DFT results

Formula  Space group  System  Theory  Remark  Calculated minimum direct band gap [eV]  experiment
La3CuO2S3  Pnma  -  BEEF-vdW  -  1.14  -
cotunnite-type Cl2Sn  -  after r2SCAN+rVV10 structural relaxation  QSGW with the vertex  -  5.41  band gap 3.9 eV (300 K, diffuse reflectance)
BiO12P3Pb3  Cc  -  AM05  -  3.81  -
B6BrK3O10  R3m  r2SCAN-optimized structure  QSGW with the vertex  -  9.27  -
I6Pb5S2  C2/m  -  vdW-DF2  -  1.75  optical gap 2.0 eV (single crystal, 298 K, approximate value, reflectance)
Cs2CuNbSe4  Fddd  after r2SCAN+rVV10 structural relaxation  r2SCAN0  -  3.79  -
double perovskite Ba2MgWO6  Fm-3m  on the r2SCAN structure  G0W0 from r2SCAN  -  4.84  -
CuRbS3Zr  Cmcm  r2SCAN-optimized structure  r2SCANh  -  1.44  band gap 1.44 eV (diffuse reflectance)
orthorhombic InO4V  -  -  PBE+U  -  3.07  -
InP2Se6Tl  P-1  -  HSE06, corrected for spin-orbit coupling  it relaxed far from the starting structure  2.47  -
CdCl2  R-3m  -  rev-vdW-DF2  -  3.51  band gap 6.4 eV (single crystal, near-normal-incidence reflectance)
defect chalcopyrite CdGa2S4  -  -  PBE0  -  3.95  smallest direct gap 3.44 eV (direct, optical absorption)